[DFT-PBEsol] Pd2RhIn3 (P-3m1): V/N = 16.8 Å3/atom
[WC] ruthenium disulfide (RuS2) (P42/mnm, No. 136): V/N = 17.2 Å3/atom; vs measured: RuS2 (Pa-3): volume = 14.72 Å³/atom (diffraction)
[MACE-MPA-0 (machine-learned potential)] Pd2In3 (P-3m1): V/N = 20.6 Å3/atom
[DFT-PBEsol] LaPtAs (I41md, No. 109), (110)-plane biaxial strain: +3%: V/N = 22.8 Å3/atom
[HISS] TiWO5 (Amm2, No. 38): V/N = 12.6 Å3/atom
[DFT-r2SCAN] BaZnGe (P63/mmc), +1.6% biaxial strain in the (0001) plane: V/N = 28.2 Å3/atom; vs measured: unstrained BaZnGe (P63/mmc): volume = 27.68 Å³/atom (diffraction)
[DFT-r2SCAN] CaCu4P2 (R-3m), +1% biaxial strain in the (0001) plane: V/N = 14.9 Å3/atom
[WC] CdSiN2 (I-42d, No. 122): V/N = 11.8 Å3/atom